Simulation summary

With r2SCAN+rVV10, we obtain for the (11-20) surface of InAlPAs [R3m] (4.1 Å film) an electron affinity (EA) of 3.62 eV. Calculations on Ti2Al2CN [No. 44] with DFT-PBEsol yield a volume of 12.2 Å3/atom. Calculations on a neutral Co vacancy in CoNiSi4 [R-3m] (24-atom cell, from the pure elements) with PET-OMat-S (machine-learned potential) yield a ΔE_f of 2.97 eV. With TPSS, we obtain for W3Ge2Si4 [No. 42] an electronic density of states near the Fermi level (within about 0.4 eV) of 0.176 states/eV per atom. Calculations on a slab cut parallel to the (010) plane of Ta2O5 (~13 Å thick, outermost O replaced by Se) with HSE03 yield a computed energy gap of 0.00 eV. Calculations on the (100) surface of KMnP [P4/nmm] (9.5 Å film) with MACE-MPA-0 (machine-learned potential) (remark: not the ground state) yield a surface energy γ of 0.61 J m-2. With SevenNet-0 (machine-learned potential), we obtain for Mn at the In position in Hf3InN4 [No. 221] (substitution level 1/4) a ΔE_sub of -2.26 eV. Calculations on Li2PdGa [No. 216] with DFT-PBEsol yield a volume of 13.6 Å3/atom. With rigid-ion Morse (force field), we obtain for SnSi3O8 [No. 3] (remark: doubtful: it relaxed to a cell whose proportions differ from the given one's by over 8%) a polycrystalline shear modulus in the Voigt-Reuss-Hill approximation of 58.16 GPa, a VRH-averaged elastic modulus E of 155.3 GPa, a maximum phonon frequency at Γ (simulation cell) of 985.1 cm^-1, a Poisson's ratio ν_H in the Hill approximation of 0.335, a longitudinal wave speed c_L in a polycrystal of 6.999 km s⁻¹ and a polycrystalline shear wave velocity of 3.483 km s⁻¹. Calculations on a sheet of TaNbMo2Se8 with DFT-PBEsol yield an electron work function of 5.52 eV. Calculations on a (10-10) film of ZrN (about 11 Å thick, with As for the outermost N) with WC yield a computed energy gap of 0.00 eV. With DFT-PBE, we obtain for a GeSiO4(110) slab [No. 20] (5.1 Å slab) a computed energy gap of 4.11 eV. With PET-OMAD-S (machine-learned potential), we obtain for Se substituting for Te in HgTe [P3221] (1 in 12) a ΔE_sub of -0.11 eV. With PBE+D3(BJ), we obtain for a sheet of Sn2GeSe6 [P-31m] (2 layers) a mean nearest-neighbour (NN) spacing of 2.621 Å, a vertical height h between the lowest and highest atoms of 9.133 Å and an average interlayer distance d of 6.003 Å. With DFT-PBE, we obtain for YScAlN3 [No. 12] a CBM effective mass of 0.29 m_e. Calculations on Cr substituting for Mo (next to 2 S and 4 Se) in MoSSe [Cm] (1 in 8) with GFN1-xTB (tight binding) (remark: doubtful: it relaxed to a cell whose proportions differ from the given one's by over 8%) yield a computed largest eigenvalue gap in the neighborhood of the Fermi level of 0.566 eV and a computed highest occupied to lowest unoccupied eigenvalue gap of 0.566 eV. Experimentally, MoSSe (P3m1) has a band gap of 1.96 eV (film, 1 layer, 13 K, scanning tunnelling spectroscopy). Calculations on a neutral Mg-on-Zn antisite in MgCd2ZnSe4 [No. 82] (32-atom supercell, elemental reference states) with PBEsol+D3 (remark: doubtful: it includes the strain energy of another functional's geometry) yield a ΔE_f of -1.52 eV. With DFT (r2SCAN), we obtain for Sc2PCl3 [No. 123] (remark: doubtful) an electronic density of states near the Fermi level (within about 0.4 eV) of 0.234 states/eV per atom. Calculations on Al5In2GaAs8 [No. 119] with GFN1-xTB (tight binding) yield a volume of 22.7 Å3/atom. With PET-MAD-S 1.6 (machine-learned potential), we obtain for TiHf2NbC4 [No. 12] a polycrystalline shear modulus in the Voigt-Reuss-Hill approximation of 178.3 GPa, a VRH-averaged elastic modulus E of 429.3 GPa, a Poisson's ratio ν_H in the Hill approximation of 0.204, a longitudinal wave speed c_L in a polycrystal of 6.991 km s⁻¹, a polycrystalline shear wave velocity of 4.263 km s⁻¹ and a θ_D from the mean sound velocity of 620.1 K. Calculations on a two-dimensional (2D) nanosheet of Sb4AsTe4Br [No. 8] (thickness of 2 layers) with PBE+D3(BJ) yield a mean nearest-neighbour (NN) spacing of 2.906 Å, a vertical height h between the lowest and highest atoms of 17.57 Å and an average interlayer distance d of 10.02 Å. With DFT-PBE, we obtain for a Mn2GaAl(110) slab [No. 47] (13.0 Å slab) an electron work function of 4.56 eV. With PBE0@PBE, we obtain for the (001) surface of moganite (SiO2) [C2/c] (10.3 Å film) an electron affinity (EA) of 3.72 eV. As measured, SiO2 (phase not stated) has an electron affinity of 0.9 eV. Calculations on an AlNbO4(010) slab [No. 65] (12.9 Å slab) with revPBE yield an electron affinity (EA) of 5.22 eV.